DFT results

When MgO (Fm-3m) is measured, the volume is 9.35 Å³/atom (300 K, diffraction).
Task: estimate the PBEsol+D3(BJ) result for rhombohedral magnesia (MgO) (R3m).
Answer: atomic volume 12 Å³/atom

Task: estimate the PET-MAD-S 1.6 (machine-learned potential) result for tetragonal VZn3Cu2 (P4/mmm).
Answer: atomic volume 13 Å³/atom